| Formula | Space group | System | Theory | Calculated smallest valence-to-conduction band gap at the same k-point [eV] | expt. |
|---|---|---|---|---|---|
| ordered Mg0.5Zn0.5S0.5Se0.5 | P3m1, trigonal | -1.5% (0001) biaxial strain, out-of-plane dimension fixed | WC | 1.763 | - |
| wurtzite ZnO | P63mc | -2% uniaxial strain along [0001] | GW (G0W0 from PBE) | 1.901 | unstrained ZnO (P63mc): band gap 3.4 eV (0 K) |
| In1 P1 | - | uniaxial strain ∥ [001]: +0.75% | GW (G0W0 from PBE) | 1.256 | unstrained In1 P1 (zinc-blende, F-43m): band gap 1.29 eV |
| w-BN | P63mc | -3.6% biaxial strain in the (10-10) plane | GW (G0W0 from PBE) | 9.683 | BN (hexagonal (layered), P63/mmc): smallest direct gap 6.42 eV (film, 300 K, photocurrent excitation spectroscopy) |